## LaCuAs (space group P-6m2)
HISS+SOC results
calculated energy band gap: 0.00 eV

## Ta3Rh (space group Pm-3n)
PET-OMAD-S (machine-learned potential) results
remark: without LO-TO splitting
top zone-centre optical mode: 247 cm^-1

## MoS2 (space group R-3m)
rVV10 results
volume per atom: 18.4 A^3/atom
experiment: MoS2 (R3m): volume = 17.61 Å³/atom (diffraction)

## Ge3STe5 (space group P3m1), using the Zr3STe5 cell parameters
HSE06 results
electronic DOS in a window of about ±0.2 eV centered on the Fermi energy: 0.421 states/eV per atom

## TaS2 (space group R-3m), uniaxially strained by -2.4% along [1-100], zero transverse strain
r2SCAN+D3(BJ) results
remark: without LO-TO splitting
top zone-centre optical mode: 388 cm^-1
experiment: unstrained TaS2 (2H, P63/mmc): highest zone-centre phonon = 404 cm⁻¹ (single crystal, 300 K, Raman spectroscopy)

## gamma-InSe (space group R3m), applied [1-100]–[0001] shear of +4.5%
HSE06+D3 results
remark: without LO-TO splitting
top zone-centre optical mode: 230 cm^-1
experiment: unstrained InSe (gamma (layered), R3m): highest zone-centre phonon = 227 cm⁻¹ (Raman)

## BaSnS2 (space group Pm)
PET-OMAD-S (machine-learned potential) results
minimum optical phonon frequency ω_min at the Γ point (imaginary modes negative): 63.68 cm^-1

## Fe2PdPtNi4B4 (space group Amm2)
optB88-vdW results
remark: doubtful: it includes the strain energy of another functional's geometry
mixing energy relative to FePdNi2B2 and FePtNi2B2 in the Fmm2 structure: -0.425 meV/atom